WVZrSi6 (Fmm2) by DFT-PBEsol → resistivity at 300 K 23.6 μΩ cm
Pd2CoSi6 (P-3m1), on the lattice of CoNi2Si6 by DFT-PBEsol → resistivity at 300 K 12.0 μΩ cm
Mo (Im-3m), +3% uniaxial strain along [001] by DFT-PBEsol → resistivity at 300 K 5.9 μΩ cm [experiment: unstrained Mo (Im-3m): resistivity 5.6 μΩ cm (bulk)]
Pt3W (Pmmm) by DFT-PBEsol → resistivity at 300 K 8.8 μΩ cm
CuIrCaSi2 (I-4m2) by DFT-PBEsol → resistivity at 300 K 14.3 μΩ cm
Ni2LaMgGe2 (P-3m1) by DFT-r2SCAN (remark: doubtful) → resistivity at 300 K 58.2 μΩ cm
Al6ZnCuLa2 (P4mm) by DFT-r2SCAN → resistivity at 300 K 18.8 μΩ cm
MoNb4N5 (Amm2) by DFT-r2SCAN → resistivity at 300 K 27.0 μΩ cm
TiHf2NbC4 (Pmm2), on the lattice of TiTa2NbC4 by DFT-r2SCAN → resistivity at 300 K 14.3 μΩ cm
InSc5 (P-62m) by DFT-PBEsol → resistivity at 300 K 128.0 μΩ cm
Ni2RhNb (P4/mmm) by DFT-r2SCAN → resistivity at 300 K 9.3 μΩ cm
ordered V3W0.5Mo0.5 (Amm2) by DFT-PBEsol → resistivity at 300 K 19.6 μΩ cm
Al2CuAg (Cm) by DFT-PBEsol → resistivity at 300 K 7.7 μΩ cm
Zn2BaSi (R-3m), on the lattice of BaCu2Si by DFT-PBEsol → resistivity at 300 K 33.7 μΩ cm
TiW2 (Cmmm), on the lattice of W2Mo by DFT-r2SCAN → resistivity at 300 K 16.3 μΩ cm
TiNbNi (Fmmm) by DFT-PBEsol → resistivity at 300 K 70.1 μΩ cm
Rh2AgSi (P4/mmm) by DFT-r2SCAN → resistivity at 300 K 9.2 μΩ cm
AgV3Hf2 (R-3m) by DFT-PBEsol (remark: doubtful) → resistivity at 300 K 82.1 μΩ cm
Ta5TiC6 (P-3m1) by DFT-PBEsol → resistivity at 300 K 17.1 μΩ cm
Ta2MoCB2 (Pm) by DFT-r2SCAN → resistivity at 300 K 46.0 μΩ cm
Cu3Pd (P63/mmc) by DFT-PBEsol → resistivity at 300 K 3.1 μΩ cm
CdRuMg2 (Imm2), on the lattice of Mg2RuIn by DFT-r2SCAN → resistivity at 300 K 22.7 μΩ cm
GaRuMg (Cmcm) by DFT-r2SCAN → resistivity at 300 K 27.8 μΩ cm
ZnAuTi4C2 (P-6m2) by DFT-r2SCAN → resistivity at 300 K 53.5 μΩ cm
NbZr3Hf2N6 (P-62m) by DFT-r2SCAN → resistivity at 300 K 24.1 μΩ cm
Al2InZn2 (I4/mmm) by DFT-r2SCAN → resistivity at 300 K 7.8 μΩ cm
InNi2Au (I-4m2) by DFT-r2SCAN → resistivity at 300 K 8.5 μΩ cm
CuGaAl (P4/nmm) by DFT-PBEsol → resistivity at 300 K 5.8 μΩ cm
NbV2C2 (C2/c) by DFT-PBEsol → resistivity at 300 K 23.1 μΩ cm
Hf2Ge (I4/mcm), +4.5% uniaxial strain along [100], other dimensions held by DFT-r2SCAN → resistivity at 300 K 27.6 μΩ cm [experiment: unstrained Hf2Ge (I4/mcm): resistivity 40 μΩ cm (polycrystal, 293 K, four-probe)]
SrRhAl6 (P4/mmm) by DFT-PBEsol → resistivity at 300 K 13.3 μΩ cm
ordered CuS0.5Te0.5 (P-4m2) by DFT-PBEsol → resistivity at 300 K 24.3 μΩ cm